Calculated properties

## L12 AuAg3 (Pm-3m), (111) surface, 4.8 Å film
WC results
work function: 4.9 eV

## B20 PtAl (P213), (001) surface, 7.3 Å film
DFT-r2SCAN results
work function: 4.6 eV

## Ga3Ge2 (R-3m), (10-11) surface, 7.9 Å film
DFT-r2SCAN results
work function: 4.2 eV

## monoclinic PdTeSe (No. 12), (001)-oriented surface, 5.8 Å thick
DFT (LDA) results
work function: 5.0 eV

## tetragonal CaPd₂As₂ (No. 139), (100)-oriented surface, 8.6 Å thick
DFT-r2SCAN results
work function: 4.1 eV

## L10 IrV, (110)-oriented surface, 11.5 Å thick
DFT-r2SCAN results
work function: 4.8 eV

## monoclinic Au₃Cd₂ (No. 12), (001)-oriented surface, 9.5 Å thick
PBEsol+D3(BJ) results
work function: 4.5 eV

## tetragonal FeGa₃ (No. 136), (001)-oriented surface, 6.6 Å thick
DFT-PBE results
remark: doubtful
work function: 4.3 eV

## beta-FeB, (010)-oriented surface, 7.4 Å thick
DFT-r2SCAN results
remark: doubtful
work function: 4.8 eV
lab value: FeB (Pnma): work function = 3.6 eV

## rhombohedral ordered In₀.₅Ga₀.₅Bi (No. 166), (112̄0)-oriented surface, 8.5 Å thick
WC results
work function: 4.2 eV

## α-Ti (No. 194), (0001)-oriented surface, 18.6 Å thick
DFT-PBEsol results
work function: 3.9 eV
lab value: work function = 4.45 eV (hcp, (0001) face)

## La2Pd4CdPb (P-3m1), (10-10) surface, 8.1 Å film
revPBE results
work function: 3.2 eV

## cubic SnS₂ (No. 205), (110)-oriented surface, 6.8 Å thick
optB88-vdW results
work function: 5.3 eV
lab value: SnS2 (P-3m1): work function = 4.81 eV (single crystal, 300 K, XPS secondary electron cutoff)

## MgCuO2 (Pmn21), (100) surface, 5.0 Å film
DFT-PBE results
work function: 4.8 eV

## tetragonal TaTiC₂ (No. 123), (110)-oriented surface, 6.6 Å thick
DFT-r2SCAN results
work function: 3.7 eV

## rhombohedral CrPI (No. 160), two-dimensional (2D) nanosheet, 3-layer slab
rev-vdW-DF2 results
remark: doubtful
work function: 4.6 eV

## monoclinic Ti₃Sn₂Sb₂ (No. 12), (100)-oriented surface, 13.1 Å thick
DFT-PBE results
work function: 3.9 eV

## FeB-type TiSi (Pnma), (001) surface, 7.4 Å film
DFT-PBEsol results
work function: 4.1 eV

## graphite (C) (No. 194), two-dimensional (2D) nanosheet, 3-layer slab
DFT-HSE06 results
work function: 4.4 eV
lab value: C (graphene monolayer, P63/mmc): work function = 4.4 eV (monolayer, UPS)

## hexagonal Ru₃Ga (No. 194), (0001)-oriented surface, 10.8 Å thick
optB88-vdW results
work function: 5.0 eV

## delta-TiN, (001)-oriented surface, 16.8 Å thick
DFT-PBEsol results
work function: 3.0 eV
lab value: TiN (Fm-3m): work function = 4.5 eV (approximate value)

## tetragonal Fe₄Co (No. 87), (110)-oriented surface, 9.0 Å thick
BLYP results
work function: 3.3 eV

## TaWN2 (P3m1), (11-20) surface, 4.6 Å film
DFT-PBE results
work function: 3.5 eV

## TlBiTe₂, (112̄0) surface slab, ~11 Å thick
PW91 results
remark: doubtful
work function: 4.3 eV

## B1 NbC, (001)-oriented surface, 13.4 Å thick
DFT-PBE results
work function: 3.7 eV
lab value: NbC (Fm-3m): work function = 3.8 eV

## Te, (0001) film, about 8 Å thick, with S for the outermost Te
DFT-PBE results
work function: 5.3 eV

## cubic PbGe (No. 216), (110)-oriented surface, 9.1 Å thick
DFT-PBEsol results
work function: 4.2 eV

## Cu, (001) surface slab, ~11 Å thick, outermost Cu replaced by Au
DFT-PBEsol results
work function: 5.2 eV

## B2 LuAu, (110)-oriented surface, 9.8 Å thick
DFT-r2SCAN results
work function: 3.6 eV

## NiSi, (001) surface slab, ~14 Å thick, outermost Ni replaced by Pt
PBE+rVV10L results
work function: 4.7 eV

## rhombohedral Y₄AgHg₂In (No. 166), (112̄0)-oriented surface, 10.3 Å thick
DFT (LDA) results
work function: 3.2 eV

## monoclinic TaV (No. 11), (100)-oriented surface, 8.3 Å thick
DFT-PBE results
work function: 3.7 eV